Formula, Symmetry, System, Method, Remark, Result, measured
O4PtTi, I41md, -, r2SCAN, -, volume 11 Å³ per atom, -
HNOSn, C2/m, -, HSE06+D3, -, calculated least direct gap 3.38 eV; density 5.64 g/cm³; energy above competing phases 58 meV/atom, -
Cd2OSe, I-42d, -, HSE06, -, calculated least direct gap 0.84 eV, -
AsCdSb3Zn, P41, -, perturbation theory (r²SCAN), -, "electronic permittivity, as AMSET was given it 12.6", -
NbO10V3, P-4m2, -, TASK, -, calculated excess of the least direct gap over the band gap in TASK 0.00 eV, -
AcAs, Fm-3m, -, r2SCAN, -, volume 33 Å³ per atom, -
InO6SnTa(21-31), P312, -, r2SCAN, -, surface energy 1.4 J/m², -
Mg3Nb6O11, P-3m1, -, r²SCAN+rVV10, -, net moment 0.0 μB per atom, -
Bi2Ir2O7, Imma, -, "r²SCAN, with independent particles", -, film's extinction coefficient k at 248 nm 1.39; film's refractive index n at 248 nm 2.72, -
Li2Ni5O8Ti, Immm, -, "harmonic phonons (r²SCAN, with PBEsol+U's Born charges)", -, "lowest optical phonon at Γ (negative if imaginary) by r2SCAN 149 cm⁻¹; highest phonon at Γ without the LO shift by r2SCAN 601 cm⁻¹; lowest phonon among the waves that double the cell (negative if imaginary) by r2SCAN 106 cm⁻¹; most imaginary phonon (negative, or 0 if there is none) by r2SCAN 0 cm⁻¹; top of the phonon spectrum by r2SCAN 641 cm⁻¹; mean phonon frequency by r2SCAN 338 cm⁻¹", -
FeInO3, Pnma, (121) surface, r²SCAN+U, -, ionization potential 6.5 eV, -
NOV3, R-3, -, r2SCAN, -, energy of formation -1.4 eV per atom, -
CuNi3O6(100), Cmmm, -, r2SCAN, -, surface energy 1.5 J/m², -
Cs3H4I4Rb5Se4, R3m, -, HSE06, -, calculated band gap 4.2 eV, -
PbPoSnTe, R3m, "temperature: 300, bands: hse06, doping: 20", "Boltzmann transport at a constant relaxation time (r²SCAN's bands fitted to HSE06's, with spin-orbit coupling)", -, peak power factor with holes at 300 K for 10 fs 11.2 μW/(cm K²); peak power factor with holes at 300 K for 10 fs along the best axis 15.2 μW/(cm K²); ratio of the best axis's peak power factor with holes at 300 K to the worst axis's at that doping 1.0, -
Ba3SrSc2Ta2O12, Pn-3m, -, r2SCAN, without LO-TO splitting, top optical phonon 828 cm⁻¹, -
As2NiS4, P21/c, -, "an optimally tuned hybrid (PBE-based, with a spin-orbit correction)", -, "calculated excess of the least direct gap over the band gap, by the optimally tuned hybrid 0.37 eV", -
KAu8Ga14, P-3m1, -, r2SCAN, -, shear modulus 12 GPa; Young's modulus 35 GPa, -
SSe2, C2, -, r2SCAN, -, net moment 0.0 μB per atom, -
GeHf3O8, P-43m, -, r2SCAN, -, "largest coupling of a longitudinal thickness vibration 1.4 %; largest longitudinal piezoelectric strain coefficient 5.5 pC/N; largest longitudinal piezoelectric stress coefficient 0.94 C/m²; largest transverse coefficient e31,f of a clamped film 1.11 C/m²; largest longitudinal piezoelectric voltage coefficient 30.2 mV m/N; largest harvesting figure e31,f²/ε 6.9 GPa", -
Ca2FeOsO6, P21/c, "gap: own, wavelength: 589, thickness: 50", "r²SCAN+U with independent particles and r²SCAN+U's gap, where absorption reaches 1 per μm", -, photon energy at which absorption reaches 1 per μm 1.31 eV, -
w-BN, P63mc, (10-10) surface, r²SCAN+rVV10, -, surface energy 2.5 J/m², -
B4Nb3O16Ta, P-4m2, -, HSE06, -, energy of formation -2.7 eV per atom, -
GeSbTe3, R-3, "temperature: 600, bands: hse06, carriers: holes, doping: 19", phonons at Γ and the response to a field (r²SCAN+rVV10), -, "static permittivity, as AMSET was given it 38.1; polar phonon's effective energy 16 meV", -
B4Li2Mg, R-3m, -, rev-vdW-DF2, -, density 1.80 g/cm³; energy above competing phases 39 meV/atom; states at Fermi level 0.22 per eV per atom, -
Cu2HgS4Si(101), I-4, -, r2SCAN, -, surface energy 0.4 J/m², -
O2Te, Pbcn, wavelength: 193, "HSE06 with independent particles, at long wavelengths", -, long-wave refractive index by independent particles on HSE06's bands 1.97; long-wave birefringence by independent particles on HSE06's bands 0.277, "O2Te (amorphous): refractive index = 2.2 (at 589 nm); O2Te (tellurite, Pbca): size of the birefringence = 0.35 (single crystal, at 671 nm)"
Sc3SiB5, Amm2, -, r²SCAN+rVV10, -, volume 11 Å³ per atom, -
beta-NaO3V, -, -, r²SCAN+rVV10, -, volume 13 Å³ per atom, volume = 13.85 Å³/atom (diffraction)
C3MoReSc, P63mc, -, r2SCAN, -, density 9.49 g/cm³; energy above competing phases 29 meV/atom; cohesive energy 7.00 eV/atom; states at Fermi level 0.23 per eV per atom, -
BeO3Zn2, Imm2, temperature: 300, Boltzmann equation in r²SCAN, -, "mean lattice thermal conductivity in r2SCAN at 300 K 22.9 W/(m K); lattice thermal conductivity in its worst direction at 300 K by the Boltzmann equation in r2SCAN 20.68 W/(m K); ratio of the best direction's lattice thermal conductivity to the worst's at 300 K by the Boltzmann equation in r2SCAN 1.19; mean width of the phonons, as a share of their frequency, at 300 K by the Boltzmann equation in r2SCAN 1.05 %; share of the lattice thermal conductivity that is tunnelling between modes at 300 K by the Boltzmann equation in r2SCAN 0.85 %", -
AlBe4Pt, P63mc, -, r2SCAN, -, bulk modulus 164 GPa, -